Task: estimate the a hybrid's calculation of manganese's light (HSE06 ΔSCF on r2SCAN+U's structure, scaled to measurement) result for Ba2ZnCl6 in Pc.
Answer: energy of Mn²⁺'s emission 1.83 eV

Q: What does a hybrid's calculation of manganese's light (HSE06 ΔSCF on r2SCAN+U's structure, scaled to measurement) give for okayamalite (Ca2SiB2O7)?
A: The energy of Mn²⁺'s emission is 2.13 eV.

Task: estimate the a hybrid's calculation of manganese's light (HSE06 ΔSCF on r2SCAN+U's structure, scaled to measurement) result for ZnSnF6 in R-3, rhombohedral (ion: Mn2+).
Answer: energy of Mn²⁺'s emission 2.35 eV

Task: estimate the a hybrid's calculation of manganese's light (HSE06 ΔSCF on r2SCAN+U's structure, scaled to measurement) result for MgAl6C3O4 in R3.
Answer: energy of Mn²⁺'s emission 2.40 eV

Task: estimate the a hybrid's calculation of manganese's light (HSE06 ΔSCF on r2SCAN+U's structure, scaled to measurement) result for Ca3(CN2)S2 in C2/m, monoclinic.
Answer: energy of Mn²⁺'s emission 2.03 eV

Task: estimate the a hybrid's calculation of manganese's light (HSE06 ΔSCF on r2SCAN+U's structure, scaled to measurement) result for γ0-Li2MgSiO4.
Answer: energy of Mn²⁺'s emission 2.27 eV

Task: estimate the a hybrid's calculation of manganese's light (HSE06 ΔSCF on r2SCAN+U's structure, scaled to measurement) result for SrCaZnF6 in Cmcm.
Answer: energy of Mn²⁺'s emission 2.16 eV

Q: What does a hybrid's calculation of manganese's light (HSE06 ΔSCF on r2SCAN+U's structure, scaled to measurement) give for Cs3CaCl5 in I4/mcm, tetragonal?
A: The energy of Mn²⁺'s emission is 2.27 eV.